Simulation summary

Crystal, Symmetry, measured, Functional, Mean atomic volume [Å³/atom]
MnPSe3, "R-3, rhombohedral", -, r2SCAN+rVV10, 23
ordered Mg0.5Hg0.5Te, "I-42d, tetragonal", -, r2SCAN+rVV10, 34
cesium gadolinium sulfide CsGdS2, "R-3m, rhombohedral", "volume 29.41 Å³/atom (293 K, diffraction)", r2SCAN+rVV10, 29
cesium silver chloride CsAgCl3, "I4/mmm, tetragonal", volume 28.23 Å³/atom (diffraction), r2SCAN+rVV10, 27
Al2TeO6, "P42/mnm, tetragonal", -, DFT (r2SCAN), 10
cadmium vanadium oxide Cd2V2O7, "C2/m, monoclinic", "Cd2V2O7 (P-1): volume 12.79 Å³/atom (296 K, diffraction)", DFT (r2SCAN), 14
InAsF6, "R-3, rhombohedral", -, DFT (r2SCAN), 15
barium thulium oxide Ba3Tm4O9, "R32, rhombohedral", Ba3Tm4O9 (R3): volume 16.51 Å³/atom (diffraction), DFT (r2SCAN), 16
Nb2CS2, R-3m, volume 15.76 Å³/atom (diffraction), r2SCAN+rVV10, 16
mercury oxide HgO2, "C2/m, monoclinic", HgO2 (Pbca): volume 14.62 Å³/atom (diffraction), r2SCAN+rVV10, 14
strontium oxide SrO2, "C2/c, monoclinic", SrO2 (I4/mmm): volume 13.76 Å³/atom (diffraction), DFT (r2SCAN), 15
Ba3MgSi2O8, "P-3, trigonal", -, DFT (r2SCAN), 14
Na5AuO4, C2/m, -, DFT (r2SCAN), 15
gadolinium bismuth oxide GdBiO3, "R-3, rhombohedral", -, DFT (r2SCAN), 16
Sc4Ge2O, I4/mmm, -, DFT (r2SCAN), 18
silver gold antimonide Ag6Au12Sb, "R-3, rhombohedral", -, DFT (r2SCAN), 18